Eu3GaO (P4/mbm), (100) face | RPBE | DFT-RPBE adsorption energy E_ad of molecularly adsorbed N2 -0.53 eV
TiPtGa (P63/mmc), (0001) face | r2SCAN | r2SCAN-calculated energy of nondissociative adsorption of CH4 -0.20 eV
La4N2F (R-3m) | PBEsol | mean atomic volume 21.0 Å^3/atom
TaMo (Pm-3m) | r2SCAN | mean atomic volume 16.6 Å^3/atom
NaLa4Rh6Ga6 (Im-3m), (111) face | r2SCAN | specific surface energy 1.11 J m⁻²
MoCoZn (F-43m) | r2SCAN | ΔE_f 0.33 eV per atom
WS (R-3m) | r2SCAN+D4 | ΔE_f -0.37 eV per atom
half-Heusler HfPtSn | r2SCAN | calculated density 12.80 g cm⁻³ | energy relative to the most stable decomposition products -231 meV/atom | E_coh per atom 6.19 eV per atom
Si | r2SCAN, with faces that a learned potential relaxed and DFT didn't | energy of formation of a 5 nm nanocrystal based on surface slabs optimised with an ML potential instead of DFT 0.273 eV per atom
Hf3Au2C2 (R-3m) | r2SCAN | calculated density 14.43 g cm⁻³ | E_coh per atom 6.73 eV per atom | total DOS at the Fermi energy 0.26 per eV per atom
CmTi2O6 (C2/m) | HSE06 | calculated E_g^dir 1.67 eV
(NH4)2C2O4·H2O (P21212) | r2SCAN+rVV10 | calculated density 1.59 g cm⁻³ | energy relative to the most stable decomposition products 25 meV/atom | E_coh per atom 4.16 eV per atom
TiClF3 (I41/a) | r2SCAN | calculated density 2.65 g cm⁻³ | E_coh per atom 4.87 eV per atom
LiInF4 (Pbcn) | r2SCAN+rVV10 | incompressibility 77 GPa
MgAl2O4 (I41/amd), (001) face | r2SCAN | specific surface energy 1.67 J m⁻²; vs measured: MgAl2O4 (spinel, Fd-3m): mean surface energy 1.8 J/m² (surface enthalpy, derived indirectly, oxide melt solution calorimetry)
PbHfS3 (Pnma) | r2SCAN+rVV10 | calculated density 7.02 g cm⁻³ | energy relative to the most stable decomposition products 38 meV/atom | E_coh per atom 5.14 eV per atom; vs measured: density 6.84 g/cm³ (orthorhombic, X-ray density)
LuWO4Cl (P-1) | r2SCAN | r2SCAN electronic dielectric constant 3.46
VMoO5 (P4/n) | r2SCAN+U | calculated VBM–CBM gap 1.86 eV; vs measured: band gap 1.6 eV (photoacoustic spectroscopy)
AlVO3 (R-3), (0001) surface | r2SCAN | specific surface energy 1.71 J m⁻²
CuGaSnSeS3 (P1) | HSEsol | calculated VBM–CBM gap 2.00 eV
Cs4BeGa3Ti3O12(AsO4) (P1), neutral V_O | HSE06 | ΔM_tot per vacancy 0.00 μB
Bi2O3 (P-421c), element: O | r2SCAN, with a core hole | mean E_B(O 1s) with the core hole included 527.88 eV | span of 1s XPS binding energies over all oxygen sites 0.60 eV
CeZnAsN (P4/nmm), (103) face | r2SCAN+rVV10 (remark: may be polar) | specific surface energy 1.07 J m⁻²
Tl3Ni2F7 (Cmmm) | r2SCAN+U+rVV10 | calculated E_g^dir 3.38 eV
Ga2GeSiSe2 (R3m) | r2SCAN+rVV10 | mean atomic volume 23.6 Å^3/atom
Ta3W5Mo4 (C2/m), (100) face | PBEsol | specific surface energy 3.63 J m⁻²
Sc4O3N2 (Cmcm) | r2SCAN | ΔE_f -3.02 eV per atom
B2 NiBe | r2SCAN | calculated density 6.48 g cm⁻³ | energy relative to the most stable decomposition products -81 meV/atom | E_coh per atom 4.69 eV per atom | total DOS at the Fermi energy 0.53 per eV per atom; vs measured: density 6.252 g/cm³ (X-ray density)
triclinic CaSi2O5 | r2SCAN+U, scaled to measurement | photoluminescence (PL) emission energy of divalent manganese from r2SCAN with a Hubbard U correction 2.27 eV
RbTcO3 (Pm-3m) | r2SCAN+rVV10 | total magnetic moment per atom 0.00 Bohr magnetons per atom
Cs2In2Sb2As (P21/c) | PBEsol | Wulff-averaged surface energy 0.26 J m⁻² | dominant facet family's share of the equilibrium crystal shape (ECS) area 37 % | flatness of the minimum-surface-energy crystal shape 1.99 | elongation of the Wulff polyhedron 1 | sphericity of the Wulff shape 0.84 | formation energy of a 5-nanometer particle -0.318 eV per atom
Si30BC28N (P3), temperature: 300, carriers: electrons, doping: 19 | AMSET in r2SCAN | AMSET-calculated electron mobility μ_e at 300 K 1300 cm2/V·s | Seebeck coefficient calculated with AMSET at 300 K and an electron concentration of 10¹⁹ cm⁻³ -314 uV/K | peak n-type thermoelectric power factor S²σ at 300 K from AMSET 26.7 μW/(cm K²)